First-principles data

Within WC, AgCuGa2O4 [#187] is found to have a volume of 12 Å³ per atom.
Measurements on Sb2Se3 (Pnma) find a volume of 26.92 Å³/atom (diffraction). diantimony triselenide [#11] was studied in MACE-MPA-0 (machine-learned potential) (remark: doubtful: it relaxed to a cell whose proportions differ from the given one's by over 8%), where its volume equals 31 Å³ per atom.
Sr3SSe2 [#164] was studied in r²SCAN, where its volume equals 30 Å³ per atom.
Al5AsSb4 [R3m] was studied in SG4, where its formation energy equals -0.1 eV per atom.
Ag4SnSb [#123] was studied in AM05, where its lowest optical phonon at the zone centre (negative if imaginary) equals 50.13 cm⁻¹.
A15 Ti3Pd was studied in HSE (remark: doubtful: the average over energy may be far from the value at the Fermi level itself, and can even change the other way), where its density of states within about 0.2 eV of the Fermi level equals 0.849 states/eV per atom.
Within r2SCAN+rVV10, MgNiSb [#216] (fixed InNiSb cell) is found to have a magnetic moment of 0.0 μB per atom.
Within GGA-PBEsol, Lu2Se3 [R-3c] is found to have a lowest optical phonon at the zone centre (negative if imaginary) of 51.18 cm⁻¹, a mean electronic relative permittivity of 7.767, a long-wavelength refractive index (mean over directions) of 2.787 and a birefringence (extraordinary less ordinary index) of 0.010.
Within GFN1-xTB (tight binding), PtAg8 [#139] is found to have a volume of 19 Å³ per atom.
InBiO4 [#13] (ε_biax = -1.5% in the (001) plane) was studied in r²SCAN (remark: without LO-TO splitting), where its highest zone-center phonon equals 684 cm⁻¹.
PtAu2 [#164] was studied in HISS+SOC, where its volume equals 16 Å³ per atom.
boron nitride [#216] (uniaxial strain ε = +2.4% along [001]) was studied in PET-OMAD-S (machine-learned potential), where its energy relative to the unstrained cell equals 6.698 meV/atom and its uniaxial stress, positive in tension equals 15.46 GPa.
Within r²SCAN, CaMg2Ga2N4 [#8] (remark: without LO-TO splitting) is found to have a highest zone-center phonon of 750 cm⁻¹.
Within PET-OMat-S (machine-learned potential), Ga3AlSbAs3 [#6] is found to have a bulk modulus of 54 GPa.
Within GGA-PBEsol, NiAuPb2 [#164] (-3.6% (10-10) biaxial strain, out-of-plane dimension fixed) is found to have a density of states within about 0.2 eV of the Fermi level of 0.515 states/eV per atom, a mean Fermi velocity of 7.399 10⁵ m/s, an energy relative to the unstrained cell of 38.98 meV/atom and a mean in-plane stress, positive in tension of -8.880 GPa.
ordered Sr0.75Ca0.25O [#221] (uniaxial strain ε = +0.5% along [001]) was studied in PET-OMat-S (machine-learned potential), where its energy relative to the unstrained cell equals 0.167 meV/atom and its uniaxial stress, positive in tension equals 0.673 GPa.
Within r²SCAN, Ba5SrS2Se4 [#12] is found to have a formation energy of -2.4 eV per atom.
CsTe [#55] was studied in GGA-PBEsol, where its volume equals 43 Å³ per atom.
CsBaAs [P4/nmm] was studied in PET-OMAD-S (machine-learned potential), where its formation energy equals -0.8 eV per atom.
Within optPBE-vdW, LiSc2TaO6 [#146] (+2.25% (0001) biaxial strain, out-of-plane dimension fixed) is found to have an energy relative to the unstrained cell of 11.27 meV/atom and a mean in-plane stress, positive in tension of 6.904 GPa.
AlNbO4 [Cmmm] (+1% biaxial strain in the (100) plane) was studied in GGA-PBEsol, where its calculated band gap equals 1.5 eV.
Nb5Ir [#65] was studied in SevenNet-l3i5 (machine-learned potential), where its volume equals 18 Å³ per atom.
Zn4TeSeCl4 [#12] was studied in r2SCAN+D3(BJ) (remark: doubtful: the cells may differ in a second way, such as a distortion that only some of them made, so their differences needn't come from the stated change), where its highest zone-centre vibration of the computed cell equals 281.0 cm⁻¹.
Within HSE, Ba2Pt3 [#164] is found to have a volume of 34 Å³ per atom.